Formula	Space group	System	Theory	Remark	Result	experiment
chalcopyrite zinc tin arsenide	-	-1.6% [001] uniaxial strain	vdW-DF2	-	energy relative to the unstrained cell 1.058 meV/atom; uniaxial stress, positive in tension -0.718 GPa	-
CdRbClBr2	P2_1/m	-	PBEsol	without LO-TO splitting	top optical phonon 252 cm⁻¹	-
SnInAg10	C2/m	(001)-plane biaxial strain: -1.5%	PET-OMat-S (machine-learned potential)	-	volume 18.7 Å³ per atom	-
SnO2	P1	-	HSE06	-	volume 27.8 Å³ per atom	SnO2 (P42/mnm): volume = 11.92 Å³/atom (diffraction)
indium niobate	Pnc2	(001)-plane biaxial strain: -2.4%	PBEsol	-	volume 11.8 Å³ per atom	unstrained InNbO4 (P2/c): volume = 11.96 Å³/atom (diffraction)
PtKO6I	P312	-	SCAN+rVV10	-	mean electron mass 1.09 electron masses	-
titanium diselenide	P4_2/mnm	-	LDA	without LO-TO splitting	top optical phonon 328 cm⁻¹	-
phosphorus trichloride	P6_3	under an applied pressure of 1 GPa	N12-SX	-	computed smallest direct gap 5.167 eV	-
n = 3 Ruddlesden–Popper Ti3Sr4O10	-	-	r²SCAN+D3(BJ)	-	volume 12.5 Å³ per atom	-
Sc2GeTe4	C2/m	-	PET-MAD-S 1.6 (machine-learned potential)	-	mean lattice thermal conductivity at 300 K 1.062 W/(m K); mean lattice thermal conductivity at 300 K with a single isotope of each element 1.066 W/(m K)	-
KSr2InBr6	R3	-	PBEsol	-	static permittivity 8.1	-
NaB2NbO6	R-3	-	N12	-	energy of formation -2.50 eV per atom	-